Calculated properties

Formula  Space group  System  Theory  Remark  Result  expt.
2H-SiC (101̄0) surface  -  16.0 Å film, hydrogen-capped  HSE06@PBE  -  valence band maximum below the vacuum level 5.5 eV  -
AlN  -  (10-10) film, about 8 Å thick, with In for the outermost Al  PBE  -  electron affinity 4.2 eV  -
trigonal CSi₃  P3m1  -  LDA  -  density of states within about 0.2 eV of the Fermi energy 0.208 states/eV per atom; average vF 4.838 10⁵ m/s  -
monoclinic WMo₆  C2/m  -  PET-OMat-S (machine-learned potential)  -  formation enthalpy 0.0 eV/atom  -
rhombohedral ScAlAs₂  R3̄m  sulfur-on-arsenic substitution (S_As), 7.14% S  rSCAN  -  density of states within about 0.4 eV of the Fermi energy 0.194 states/eV per atom  -
B3 AlAs  -  neutral aluminum-on-arsenic antisite (Al_As), 54-atom cell, As-rich  PBEsol  doubtful: it includes the strain energy of another functional's geometry  formation energy E_f 4.6 eV  -
ScTiH4  R-3m  Nb substituting for Ti, 1 in 4  PBEsol  -  a-axis length 3.229 Å; lattice constant c 15.69 Å; doped-site bond distance d_avg, averaged over the 8 nearest neighbours 1.949 Å; change in average atomic volume 1.004 %  -
wilkmanite (Ni₃Se₄)  -  (110) slab, 3.5 Å film  PBE  -  surface energy γ 0.3 J m-2  -
monoclinic CoNiAl₂ (001) surface  P2₁  13.7 Å film  EAM (force field)  -  surface energy γ 2.6 J m-2  -
cubic Cu₂O (111) surface  Pn3̄m  4.9 Å film  PBEsol  -  surface energy γ 0.9 J m-2  -
KMgBi  P4/nmm  -  PET-OMat-S (machine-learned potential)  -  volume per atom 35 Å^3/atom  -
orthorhombic NiCuAg  Cmcm  -  PBE  -  maximum phonon frequency at Γ (simulation cell) 235.0 cm⁻¹  -
MnNi2TiO6  R3  Pb substituting for Ni (site 1 of 2), 1 in 8  PBE  doubtful: it includes the strain energy of another functional's geometry  substitution energy E_sub 1.6 eV  -
rhombohedral ordered W₀.₂₅Mo₀.₇₅ (0001) surface  R3̄m  4.6 Å film  PBEsol  doubtful: it includes the strain energy of another functional's geometry  surface energy γ 3.4 J m-2  -
monoclinic PbSeO₃ (001) surface  P2₁/m  19.2 Å film  HSE06@PBE  -  theoretical smallest direct gap 4.189 eV  bulk PbSeO3 (P21/m): band gap 3.17 eV
C  R-3m  neutral C vacancy (site 2 of 2), 36-atom cell  rVV10  -  average outward displacement of the defect's nearest neighbors 0.054 Å; maximum host-atom displacement Δr_max 0.080 Å  -
trigonal ordered Sc₀.₂₅Al₀.₇₅N  P3m1  -  PBEsol  -  theoretical widest band gap in the vicinity of the Fermi level 3.014 eV; theoretical ε(lowest unoccupied) − ε(highest occupied) 3.014 eV  -
Ruddlesden-Popper Ba₂PbO₄ (001) surface  -  20.1 Å film  HSE06@PBE  -  theoretical smallest direct gap 2.541 eV  -
trigonal ordered Hf₀.₆Zr₀.₄S₀.₆Se₁.₄  P3m1  bromine-on-sulfur substitution (Br_S) (site 3 of 3), 1 in 9  PBE0  doubtful  total spin moment per cell 0.500 Bohr magnetons; largest on-site spin moment 0.118 Bohr magnetons  -
tetragonal Nb₂Cr₂CN  P4mm  -  SevenNet-0 (machine-learned potential)  -  lowest ω_opt(Γ) (< 0 if imaginary) 98.88 cm⁻¹  -
Sr2MgB2S6  C2/m  -  PBEsol  -  theoretical widest band gap in the vicinity of the Fermi level 1.505 eV; theoretical ε(lowest unoccupied) − ε(highest occupied) 1.505 eV  -
monoclinic Ta₂NbC₃  C2/m  sulfur-on-carbon substitution (S_C) (site 2 of 2), 1 in 15  r²SCAN+SOC  doubtful: it includes the strain energy of another functional's geometry  substitution energy E_sub 1.0 eV  -
orthorhombic ordered Zr₀.₅Ti₀.₅Si (100) surface  Pmn2₁  5.6 Å film  optB88-vdW  -  density of states within about 0.2 eV of the Fermi energy 0.552 states/eV per atom  -
Ti3AlN  Pm-3m  -  PBE  -  volume per atom 14 Å^3/atom  -
tetragonal Ba₃Sr₃GaBiO₂  P4̄m2  neutral barium vacancy (V_Ba) (14-fold site), 30-atom cell  PBE  -  density of states within about 0.4 eV of the Fermi energy 0.327 states/eV per atom  -
rock-salt TiN  -  carbon-on-nitrogen substitution (C_N), 1 in 16  PET-OMAD-S (machine-learned potential)  -  substitution energy E_sub 1.7 eV  -
orthorhombic Zr₂NbCN₂  Imm2  -  r2SCAN  -  a-axis length 3.231 Å; unit-cell edge length b 4.564 Å; lattice constant c 9.691 Å; volumetric mass density 7.331 g/cm^3; average nearest-neighbor distance ⟨dNN⟩ 2.247 Å; minimum distance between any two atoms 2.200 Å  -
beta-GaN  -  -  PBE  -  volume per atom 12 Å^3/atom  GaN (P63mc): volume 11.52 Å³/atom (diffraction)
rhombohedral PbSnSTe  R3m  neutral tellurium vacancy (V_Te), 28-atom cell, from the pure elements  PBE  doubtful: it includes the strain energy of another functional's geometry  formation energy E_f 1.1 eV  -
tetragonal Fe₅Co₂Pt₂Ni  P4/mmm  silver-on-iron substitution (Ag_Fe) (next to 4 Fe, 4 Ni and 4 Pt), 20% Ag  r2SCAN  -  density of states within about 0.4 eV of the Fermi energy 0.543 states/eV per atom; DOS spin polarization near EF -51.05 %; total spin moment per cell 16.81 Bohr magnetons; largest on-site spin moment 3.157 Bohr magnetons  -
hexagonal Ru₃Ga  P6₃/mmc  neutral gallium-on-ruthenium antisite (Ga_Ru), 24-atom cell, Ga-rich  PBEsol  -  formation energy E_f -0.5 eV  -
rhombohedral LiMnF₃  R3̄  nickel-on-lithium substitution (Ni_Li), 1 in 8  PBEsol  -  theoretical widest band gap in the vicinity of the Fermi level 0.929 eV; theoretical ε(lowest unoccupied) − ε(highest occupied) 0.000 eV  -